First-principles data

HSE06 hybrid DFT run on KGaSn2Se6 (space group P1) finished: computed band gap = 1.98 eV
DD-r2SCANH run on LiScSiO4 (space group Pmn21) finished: computed band gap = 6.53 eV
HSE06+D3 run on GdFeO3-type YTiO3 finished: computed band gap = 2.05 eV; vs lab value: band gap = 1.0 eV (orthorhombic perovskite, Mott gap)
r2SCAN meta-GGA run on CaHgO2 (space group P63/mmc) finished: computed band gap = 2.74 eV
an optimally tuned hybrid with spin-orbit coupling run on wolframite-type gallium tantalate (space group P2/c) finished: computed band gap = 5.74 eV; vs lab value: band gap = 4.61 eV (powder, diffuse reflectance)
HSE06 hybrid DFT run on Be2AsO2 (space group P3) finished: computed band gap = 1.68 eV
HSE06 hybrid DFT run on KNa5Bi2 (space group R-3m) finished: computed band gap = 0.34 eV
r2SCAN meta-GGA run on Co2Be3 (space group P-3m1), without spin polarization finished: computed band gap = 0.00 eV
r2SCAN meta-GGA run on titanium monohydride (space group C2/m) finished: computed band gap = 0.00 eV
HSE06 hybrid DFT run on Na2Mg2TeO6 (space group C2221) finished: computed band gap = 4.92 eV
DFT (PBE) run on B3O4Cl (space group I41) finished: computed band gap = 5.88 eV
r2SCAN+D4 run on NbIBr3 (space group P-1) finished: computed band gap = 0.82 eV
r2SCAN meta-GGA run on Pb3Ga10GeO20 (space group C2/m) finished: computed band gap = 3.51 eV
r2SCAN meta-GGA run on BaCa2RhO5 (space group Immm) finished: computed band gap = 0.24 eV
HSE06 hybrid DFT run on BaPbTiO4 (space group P21) finished: computed band gap = 4.32 eV
r2SCAN meta-GGA run on Ta2FeB2 (space group P4/mbm) finished: computed band gap = 0.00 eV
r2SCAN+rVV10 run on LiReMn2H6 (space group R-3) finished: computed band gap = 1.78 eV
HSE06 hybrid DFT run on vanadium antimonate (space group Cmmm) finished: computed band gap = 2.53 eV
DD-r2SCANH with spin-orbit coupling run on alpha-thorium tetrachloride finished: computed band gap = 6.63 eV
HSE06 hybrid DFT run on Li2CaTe2 (space group P-3m1) finished: computed band gap = 3.18 eV
r2SCAN meta-GGA run on ZrCrP (space group I4/mmm) finished: computed band gap = 0.00 eV
r2SCAN meta-GGA run on BaPoO3 (space group P63mc) finished: computed band gap = 4.14 eV
r2SCAN+rVV10 run on KHSeO4 (space group P21/c) finished: computed band gap = 4.58 eV
HSE06 hybrid DFT run on Sr2TaO3(BO3) (space group P21/m) finished: computed band gap = 5.11 eV
r2SCAN meta-GGA run on K2PdTe2 (space group Cmc21) finished: computed band gap = 1.08 eV
r2SCAN meta-GGA run on NaPd (space group P-6m2) finished: computed band gap = 0.00 eV
HSE06 hybrid DFT run on Cs2TlNbTe4 (space group I-42m) finished: computed band gap = 1.93 eV
TASK run on Ba2SrWO6 (space group C2/m) finished: computed band gap = 3.92 eV
HSE06 hybrid DFT run on Sr4As2O (space group I4/mmm) finished: computed band gap = 1.83 eV
HSE06 hybrid DFT run on MgGa2Te2Cl2 (space group P3m1) finished: computed band gap = 2.18 eV
HSE06 hybrid DFT run on thallium bismuth sulfide (space group R-3m) finished: computed band gap = 0.83 eV; vs lab value: band gap = 0.4 eV
HSE06 hybrid DFT run on Th3SbN3F3 (space group R3m) finished: computed band gap = 1.24 eV